Heusler CuAuZn2 (Fm-3m): calculated and measured properties

Lattice constant a
- calculated, PBE: 6.174 Å
- calculated, PBEsol: 6.063 Å
- lab: 6.112 Å (Cu2MnAl type)
- lab: 6.127 Å (diffraction)
- lab: 6.11 Å (β″, Heusler (Cu2MnAl type))

Volume
- calculated, r²SCAN: 14.14 Å³/atom
- calculated, RPBE: 15.14 Å³/atom
- calculated, revPBE: 15.07 Å³/atom
- calculated, MACE-MPA-0 (machine-learned potential): 14.73 Å³/atom
- calculated, PBE: 14.71 Å³/atom
- calculated, PBE+D3: 14.27 Å³/atom
- calculated, SevenNet-l3i5 (machine-learned potential): 14.78 Å³/atom
- calculated, PBEsol: 13.93 Å³/atom
- calculated, PET-OMAD-S (machine-learned potential): 13.91 Å³/atom
- calculated, PET-MAD-S 1.6 (machine-learned potential): 14.13 Å³/atom
- lab: 14.26 Å³/atom (diffraction)
- lab: 14.38 Å³/atom (diffraction)